Calculated properties

According to LDA (VWN), TaRh (P21/m) has a D(E) averaged from about 0.2 eV below to about 0.2 eV above EF of 0.664 states/eV per atom and a mean magnitude of the group velocity on the Fermi surface of 4.696 10⁵ m/s. According to AM05, ordered CdSe0.5S0.5 (Pmc21) has a volume of 27 A^3/atom. At the PBEsol level, niobia (Nb2O5) (Pnma) (remark: doubtful) shows an extinction coefficient at 193 nm of 1.210. At the r2SCAN level, ZnHF (Pmn21) shows a volume of 10 A^3/atom. According to PBEsol, NdAuIn3 (I4mm) has a D(E) averaged from about 0.2 eV below to about 0.2 eV above EF of 1.258 states/eV per atom, a spin polarization ratio near the Fermi energy of 74.16 % and a maximum spin magnetic moment on a single atom of 3.236 Bohr magnetons. When LaFeO3 (orthorhombic perovskite, Pnma) is measured, the ordered moment is 4.4 μB (for Fe, neutron diffraction). At the r2SCAN level, lanthanum orthoferrite (LaFeO3) (R-3c) (uudd state) shows a maximum spin magnetic moment on a single atom of 3.856 Bohr magnetons. At the r2SCAN level, Rh5RuAl6 (Cmmm) shows a bulk modulus of 217 GPa. At the B3LYP level, KAlSe2 (I4/mcm) (+2.4% biaxial strain in the (001) plane) shows a strong-absorption onset (α = 10 μm⁻¹) of 5.088 eV, a reflectance at 589 nm of 13.33 %, an optical constant n at 589 nm of 2.150, an extinction coefficient at 589 nm of 0.000, an optical constant n at 193 nm of 3.052 and an extinction coefficient at 193 nm of 1.644. According to r2SCAN+D3(BJ), Sn2PtS6 (C2/m) (-1.5% equibiaxial strain in (001)) has a strain energy Es of 2.966 meV per atom and a mean in-plane stress (negative in compression) of -1.441 GPa. At the r2SCAN+D3(BJ) level, C10H15N3O8 (P1) (remark: doubtful) shows a CBM effective mass of 5.13 m_0. At the PBEsol level, Sr2CoZnO2S2 (P3m1) shows a net spin moment of 0.4 μB per atom. At the r2SCAN level, CuAlTe2 (I-42d) (+3% biaxial strain in the (001) plane) shows a directionally averaged hole effective mass (harmonic mean) of 0.310 m_0, a strain energy Es of 10.31 meV per atom and a mean in-plane stress (negative in compression) of 2.110 GPa. Measurements on MoCo3 (P63/mmc) find a volume of 11.69 Å³/atom (diffraction). According to PBEsol, MoCo3 (Pmmn) has a volume of 11 A^3/atom. According to r2SCAN, CsAg3F6 (Cmmm) has a volume of 17 A^3/atom. According to r2SCAN, ordered Sn0.25Ge0.75O2 (C2/m) (-2% [100] uniaxial strain) has a first-shell Ge bond distance (max.) of 1.943 Å and an average strain perpendicular to the loading direction of 0.639 %. According to WC, Mn2NiZn3 (P4/mmm) has a D(E) averaged from about 0.2 eV below to about 0.2 eV above EF of 0.647 states/eV per atom, a spin polarization ratio near the Fermi energy of -42.21 % and a maximum spin magnetic moment on a single atom of 2.796 Bohr magnetons. According to SevenNet-0 (machine-learned potential), Hf4Pt3Au (Pm) has a Voigt–Reuss–Hill shear modulus of 21.85 GPa, an isotropic Young's modulus in the Voigt–Reuss–Hill (VRH) scheme of 62.48 GPa, a ν_VRH of 0.430, a longitudinal wave speed cL in a polycrystal of 3.313 km/s, an isotropic aggregate VS of 1.163 km/s and a Debye temperature derived from elastic moduli of 146.9 K. At the HSE06 level, europium hydride chloride (EuHCl) (P4/nmm) (uniaxially strained by +1% along [110], zero transverse strain) shows a maximum spin magnetic moment on a single atom of 6.819 Bohr magnetons. At the PBEsol level, Mg5B3O9F (Cm) shows a ΔHf of -2.8 eV/atom. At the PBEsol level, BaSrCaFeSe6 (P42/mmc) shows a D(E) averaged from about 0.4 eV below to about 0.4 eV above EF of 0.799 states/eV per atom, a spin polarization ratio near the Fermi energy of -37.36 % and a maximum spin magnetic moment on a single atom of 1.857 Bohr magnetons. According to PBEsol, Mo2Si (P-31m) (-0.75% equibiaxial strain in (0001)) has a volume of 17 A^3/atom. According to r2SCAN+rVV10, C18H12N4 (P-1) has a CBM effective mass of 1.65 m_0. According to r2SCAN, PbHgZnTe3 (I4mm) (under 1 GPa) has a lattice constant a of 4.350 Å, a unit-cell parameter c of 18.08 Å, a ρ of 8.307 g/cm³ and a mean nearest-neighbour (NN) spacing of 2.911 Å. According to r2SCAN, In2SSe2 (Immm) has a volume of 25 A^3/atom. At the vdW-DF-cx level, Cu3Al (P63/mmc) shows a calculated electronic band gap of 0.0 eV. At the PBEsol level, an atomically thin sheet of zinc indium selenide (ZnIn2Se4) shows an average in-plane Young's modulus Y2D of 75.15 N/m. According to rVV10, C6N6O3 (P21) (under 2 GPa) has a calculated minimum direct band gap of 2.678 eV. At the PET-OMat-S (machine-learned potential) level, ScCu4As2 (P42/mnm) shows an elastic stiffness constant C44 of 36.54 GPa, a ν_VRH of 0.340, a longitudinal wave speed cL in a polycrystal of 4.758 km/s, an isotropic aggregate VS of 2.343 km/s and a Debye temperature derived from elastic moduli of 318.9 K. At the r2SCAN level, ordered In0.125Ga0.625Al0.25P0.25As0.75 (Fmm2) (-1.5% equibiaxial strain in (001)) shows a directionally averaged hole effective mass (harmonic mean) of 0.185 m_0, a strain energy Es of 4.141 meV per atom and a mean in-plane stress (negative in compression) of -1.920 GPa. According to LAK, ScHfN (P-6m2) (at 5 GPa) has a calculated electronic band gap of 0.0 eV. According to r2SCAN+D3(BJ), ordered GaTe0.5S0.5 (R3m) has a volume of 26 A^3/atom. According to GW (G0W0@r2SCAN), C2I4O2Pt2 (C2/c) has a calculated minimum direct band gap of 3.384 eV.